Compound & Symmetry & Case & Theory & Result & experiment \\
\hline
tungsten oxytetrachloride (WOCl$_{4}$) & I4, no. 79 & (001) plane strained biaxially by -1% & r2SCAN+rVV10 & cell volume per atom 23 Å^3/atom & unstrained WOCl4 (I4): volume = 23.94 Å³/atom (diffraction) \\
silica (SiO$_{2}$) & P1, no. 1 & - & DSH & computed energy gap 11.1 eV & SiO2 (amorphous): band gap = 8.9 eV (approximate) \\